vdW-DF2 run on Ca2AuCu (#225) finished: density of states N(E) averaged over approximately EF ± 0.2 eV = 0.748 states/eV per atom, average Fermi velocity = 5.845 10⁵ m/s, directionally averaged bare plasma frequency = 5.999 eV, ⟨ρλ⟩ (orientational average) = 9.486 10⁻¹⁶ Ω m²
r²SCAN run on BaCaSi4 (P-3m1) finished: volume per atom = 23.3 Å3/atom
revTPSS run on Ba4CuAuO4Cl2 (#12) (remark: doubtful) finished: reciprocal of the direction-averaged inverse hole effective mass = 8.833 mₑ
PET-MAD-S 1.6 (machine-learned potential) run on Cu2ZnGeSe2STe (P1) finished: isotropic shear modulus μ (Hill approximation) = 28.04 GPa, Young's modulus (Voigt–Reuss–Hill average) = 73.22 GPa, highest phonon frequency at q = 0 for the cell used in the calculation = 302.6 1/cm, mixing energy relative to Cu2ZnGeS3Te and Cu2ZnGeSe3Te in the Cm structure = 3.118 meV atom⁻¹, Poisson's ratio (Hill) = 0.306, longitudinal wave speed cL in a polycrystal = 4.289 km s⁻¹
r²SCAN+rVV10 run on W3Se4Te2 (#164) finished: density of states N(E) averaged over approximately EF ± 0.2 eV = 0.281 states/eV per atom
HSE06 run on W2Si (#140) finished: volume per atom = 14.3 Å3/atom
PBEsol run on CaGa2Se2Te2 (#5) (remark: without LO-TO splitting) finished: highest optical phonon frequency at Γ = 249 1/cm
PET-OMAD-S (machine-learned potential) run on Cs2GeCl2I2 (#139) finished: single-crystal elastic constant C44 = 1.50 GPa, Poisson's ratio (Hill) = 0.331
r²SCAN+SOC run on LiAcPb2Se4 (#139) finished: volume per atom = 29.0 Å3/atom
optB88-vdW run on ordered GaP0.6As0.4 (#44) finished: computed band gap = 0.79 eV; vs observed: GaP0.6As0.4 (alloy, F-43m): band gap = 2.1 eV (300 K)
GW (G₀W₀@r²SCAN) run on TiAuIn (#216) finished: computed minimum direct energy gap = 1.355 eV
HLE17 run on CaZrCo2 (#123) finished: spin polarization around the Fermi energy = -1.21 %, largest single-site spin moment (m_max) = 1.288 μ_B
HSE06 run on KCuF2 (#166) finished: computed band gap = 3.94 eV
PET-OMAD-S+D3(BJ) (machine-learned potential) run on Hg7S6Se (#160) finished: isotropic shear modulus μ (Hill approximation) = 12.11 GPa, Young's modulus (Voigt–Reuss–Hill average) = 34.13 GPa, single-crystal elastic constant C11 = 84.13 GPa, single-crystal elastic constant C12 = 53.35 GPa, single-crystal elastic constant C13 = 48.77 GPa, single-crystal elastic constant C33 = 89.45 GPa
WC run on Pt3Ge2 (#63) finished: density of states N(E) averaged over approximately EF ± 0.4 eV = 0.391 states/eV per atom
r²SCAN run on NiAlGe (#216), +2.4% [110] uniaxial strain (remark: without LO-TO splitting) finished: highest optical phonon frequency at Γ = 295 1/cm
r²SCAN run on BaBSe3 (#1) finished: static dielectric constant ε0 = 10.0
HSE06 run on CoPtGe (#216) finished: computed band gap = 0.00 eV
HSE06 run on Ba2GaO3Br (P4/nmm) (remark: doubtful: it includes the strain energy of another functional's geometry) finished: enthalpy of formation = -2.41 eV per atom
PBEsol run on CuSi (#71), at 10 gigapascals (remark: doubtful) finished: average Fermi velocity = 8.142 10⁵ m/s
PBEsol run on CdGa4Sb4Se (#160) finished: enthalpy of formation = -0.20 eV per atom
r²SCAN+rVV10 run on ω-Ti finished: volume per atom = 16.9 Å3/atom; vs observed: Ti (P63/mmc): volume = 17.64 Å³/atom (diffraction)
AM05 run on Pd4PtAg4 (#139) finished: volume per atom = 15.4 Å3/atom
PET-MAD-S 1.6+D3(BJ) (machine-learned potential) run on ordered Ga0.2Al0.8As0.8Sb0.2 (#44) finished: isotropic shear modulus μ (Hill approximation) = 37.02 GPa, Young's modulus (Voigt–Reuss–Hill average) = 93.44 GPa, Poisson's ratio (Hill) = 0.262, Vickers hardness (empirical model) = 5.591 GPa, longitudinal wave speed cL in a polycrystal = 5.238 km s⁻¹, aggregate shear-wave velocity VS = 2.975 km s⁻¹